Calculated properties

monoclinic Cu₂HgSiTeS₃ (Cm, #8); r2SCAN with spin–orbit coupling (remark: The undoped crystal's own electrons and holes change the coefficient by 10 μV/K or more up to 10¹⁸ per cm³ at 600 K and up to 10¹⁹ at 900 K, and the second set's often at heavier doping and lower temperature too. Those values, of which some even have their sign reversed, hang on the gap, and on giving electrons and holes the same relaxation time. r2SCAN usually makes a gap too narrow. HSE06 gives these bands a gap of 1.21 eV); intrinsic conductivity normalised by the scattering time τ along the axis of highest σ at 300 K: 0.00012 ×10¹⁸ per Ω m s; intrinsic conductivity normalised by the scattering time τ along the axis of highest σ at 600 K: 0.065 ×10¹⁸ per Ω m s; intrinsic conductivity normalised by the scattering time τ along the axis of highest σ at 900 K: 0.69 ×10¹⁸ per Ω m s; undoped conductivity-to-relaxation-time ratio in the second most conductive principal direction at 300 K: 0.00012 ×10¹⁸ per Ω m s; undoped conductivity-to-relaxation-time ratio in the second most conductive principal direction at 600 K: 0.057 ×10¹⁸ per Ω m s; undoped conductivity-to-relaxation-time ratio in the second most conductive principal direction at 900 K: 0.58 ×10¹⁸ per Ω m s
monoclinic palladium platinum fluoride (PdPt₂F₉) (C2, #5); r2SCAN; maximum phonon frequency: 597 cm^-1; frequency of the uppermost LO branch as q → 0: 597 cm^-1; phonon band centre: 272 cm^-1; Debye temperature from the first moment of the phonon density of states: 521 K; width of the largest phonon bandgap: 74 cm^-1; ZPVE: 50.5 meV per atom
tetragonal hafnium copper germanide (HfCuGe₂) (P4/nmm, #129); PBEsol with spin–orbit coupling; electron–phonon mass-enhancement parameter λ: 0.42; relative contribution of the three lowest phonon branches to λ: 16 %; critical temperature for superconductivity: 0.42 K; Tc^aniso: 0.49 K; critical temperature Tc estimated with McMillan's equation: 0.48 K; Allen–Dynes Tc: 0.48 K; vs expt.: superconducting temperature 0.6 K
orthorhombic AgCu₂PS₄ (Pmn2₁, #31); r2SCAN; rms displacement of Ag along one axis at 0 K: 5.3 pm; rms displacement of Ag along one axis at 300 K: 15.5 pm
monoclinic AgV(SO₄)₂ (C2/m, #12); r2SCAN+U; maximum phonon frequency: 1279 cm^-1; frequency of the uppermost LO branch as q → 0: 1277 cm^-1; phonon band centre: 482 cm^-1; Debye temperature from the first moment of the phonon density of states: 924 K; width of the largest phonon bandgap: 178 cm^-1; ZPVE: 89.6 meV per atom
stannite Ag₂CdGeSe₄ (I4̄2m, #121), mobile holes (h⁺); HSE06 with spin–orbit coupling; thermoelectric power at 600 K and a carrier density of 1e+18 cm⁻³: 615 μV K⁻¹; thermoelectric power at 600 K and a carrier density of 1e+19 cm⁻³: 420 μV K⁻¹; thermoelectric power at 600 K and a carrier density of 1e+20 cm⁻³: 245 μV K⁻¹; thermoelectric power at 600 K and a carrier density of 1e+21 cm⁻³: 120 μV K⁻¹
cubic Ca₂Sb₂O₇ (Fd3̄m, #227); HSE06 with spin–orbit coupling; undoped Seebeck coefficient at 900 K: -697 μV K⁻¹
trigonal BiGaTeO₆ (P312, #149), mobile holes (h⁺); r2SCAN with spin–orbit coupling; thermoelectric power at 900 K and a carrier density of 1e+18 cm⁻³: 666 μV K⁻¹; thermoelectric power at 900 K and a carrier density of 1e+19 cm⁻³: 469 μV K⁻¹; thermoelectric power at 900 K and a carrier density of 1e+20 cm⁻³: 278 μV K⁻¹; thermoelectric power at 900 K and a carrier density of 1e+21 cm⁻³: 134 μV K⁻¹